Calculated properties

Mn$_{4}$Co$_{8}$SnPb$_{3}$ in Pm$\bar{3}$m, no. 221 / PBEsol / N(E) within ~0.4 eV of E$_{F}$ 0.509 states/eV per atom / spin polarisation near the Fermi level 32.99 % / maximum local spin moment 3.306 μ_B
tetragonal YSi$_{2}$, under biaxial strain of +1% in the (110) plane, other dimensions fixed / r²SCAN / mean NN distance 2.595 Å / shortest center-to-vertex distance in the Si coordination polyhedron 2.362 Å / longest Si–neighbour distance in the first coordination sphere 2.416 Å
HfTiVTe$_{6}$ in P3m1, no. 156 / r2SCAN+D3(BJ) / cell volume per atom 27.6 Å^3/atom
UPt$_{4}$B in P6/mmm, no. 191, biaxial ε$_{∥}$ = +1%, (11$\bar{2}$0) plane / HSE06 (remark: doubtful: the cells may be in different spin or electronic states, so their differences needn't come from the stated change) / N(E) within ~0.4 eV of E$_{F}$ 0.333 states/eV per atom / spin polarisation near the Fermi level 15.50 % / maximum local spin moment 2.099 μ_B / strain energy -3.237 meV/atom
Co3Cu in Pmmn / SevenNet-l3i5 (machine-learned potential) / formation energy 0.09 eV atom⁻¹
C$_{4}$H$_{5}$N$_{3}$O$_{2}$ in P1, no. 1, at a pressure of 4 GPa / rVV10 / cell volume per atom 8.0 Å^3/atom; vs experiment: C4H5N3O2 (P1) at ambient pressure: volume = 9.69 Å³/atom (105 K, diffraction)
ScAs in P63/mmc / PBEsol / N(E) within ~0.2 eV of E$_{F}$ 0.190 states/eV per atom / avg. Fermi velocity v$_{F}$ 4.992 10⁵ m/s / modulus of rigidity (Hill average) 57.88 GPa / E$_{VRH}$ 143.3 GPa / stiffness matrix element C11 144.1 GPa / stiffness matrix element C12 57.37 GPa
CuZnHgBTe$_{4}$ in I$\bar{4}$, no. 82 / HSE06 / cell volume per atom 26.3 Å^3/atom
Ba$_{3}$SrNb$_{2}$O$_{9}$ in P$\bar{3}$m1, no. 164, +2.4% strain along the [11$\bar{2}$0] axis, no transverse cell relaxation / MACE-MPA-0 (machine-learned potential) / strain energy 4.747 meV/atom / uniaxial stress (+ tensile, − compressive) 3.747 GPa
Gd2C in R-3m / PBEsol / bulk modulus K 52 GPa
Sc$_{4}$SbTe$_{4}$ in C2/m, no. 12, uniaxially strained by +1% along [001] / PBEsol / cell volume per atom 26.7 Å^3/atom
TiMo3S6Te2 in P3m1, +0.8% biaxial strain in the (0001) plane / vdW-DF2 / N(E) within ~0.4 eV of E$_{F}$ 0.251 states/eV per atom
C14 Laves phase TiCr$_{2}$ / PBEsol / N(E) within ~0.4 eV of E$_{F}$ 0.753 states/eV per atom
Cd$_{3}$Mg$_{2}$Te$_{5}$ in R3m, no. 160 / r²SCAN / ρ$_{calc}$ 4.908 g/cm3 / mean NN distance 2.817 Å / unit cell dimension a 4.612 Å / length of lattice vector c 56.40 Å / average nearest-neighbor distance at the 4-coordinate Mg site 2.805 Å
CdCu$_{3}$O$_{4}$ in Pm$\bar{3}$n, no. 223 / PBEsol / cell volume per atom 10.6 Å^3/atom
CS$_{2}$ in Pbcn, no. 60, at a pressure of 1 GPa / rVV10 / cell volume per atom 23.1 Å^3/atom
CeNiGe in P6$_{3}$/mmc, no. 194 / TASK / median optical transition energy 0.999 eV
Zr$_{3}$Ga in Pm$\bar{3}$m, no. 221 / LDA / formation energy -0.40 eV atom⁻¹
Ti$_{2}$ZrO$_{6}$ in P$\bar{3}$m1, no. 164 / PBEsol (remark: without LO-TO splitting) / highest-frequency Γ mode without LO–TO splitting 625 cm⁻¹
KSc$_{2}$NbO$_{6}$ in R3, no. 146 / PBEsol / onset of the high-absorption region (α ≥ 10/μm) 3.798 eV / reflectivity R(λ = 589 nm) 15.99 % / refractive index at 589 nm 2.333 / imaginary part of the refractive index at 589 nm 0.000 / refractive index at 193 nm 2.016 / imaginary part of the refractive index at 193 nm 1.253
Sc$_{3}$YSe$_{3}$S$_{3}$ in R3, no. 146 / PBEsol / computed E$_{g}$ (direct) 1.508 eV
Ag$_{4}$AlGaB$_{2}$S$_{8}$ in C2, no. 5 / mBJ / computed energy band gap 2.84 eV
BaSrCuP$_{2}$ in Cmc2$_{1}$, no. 36, biaxial ε$_{∥}$ = +2%, (001) plane / r2SCAN-L / N(E) within ~0.2 eV of E$_{F}$ 0.621 states/eV per atom
V$_{2}$MoSe$_{6}$ in P$\bar{6}$m2, no. 187, uniaxially strained by -1% along [11$\bar{2}$0] / r2SCAN+rVV10 / cell volume per atom 21.1 Å^3/atom
normal spinel MgAl$_{2}$O$_{4}$, biaxial ε$_{∥}$ = -1.5%, (110) plane / PBEsol (remark: doubtful: two programs disagree under PBEsol) / m$_{h}$* (harmonic average over directions) 1.840 m_e
HfMo$_{3}$C$_{2}$N$_{2}$ in R$\bar{3}$m, no. 166 / HISS (remark: doubtful: it relaxed to a cell whose proportions differ from the given one's by over 8%) / computed energy band gap 0.00 eV
Zr2Pd2InP in I-42d, +0.75% biaxial strain in the (100) plane / r²SCAN / cell volume per atom 20.0 Å^3/atom
Ga$_{4}$AlInN$_{6}$ in R3, no. 146 / DD-RSH-CAM / computed E$_{g}$ (direct) 3.307 eV
Mo2W7 in P-3m1 / r²SCAN / N(E) within ~0.2 eV of E$_{F}$ 0.433 states/eV per atom
LaOs$_{2}$Hg$_{2}$C in P4/mmm, no. 123 / HSE06 (remark: without LO-TO splitting) / highest-frequency Γ mode without LO–TO splitting 397 cm⁻¹
NiAu$_{3}$In in I4mm, no. 107, under biaxial strain of +2% in the (100) plane, other dimensions fixed / r²SCAN / N(E) within ~0.2 eV of E$_{F}$ 0.537 states/eV per atom / strain energy 10.13 meV/atom / avg. in-plane stress (+ = tension) 4.585 GPa
Au$_{3}$BiSe$_{4}$ in C2/m, no. 12 / r²SCAN / cell volume per atom 23.7 Å^3/atom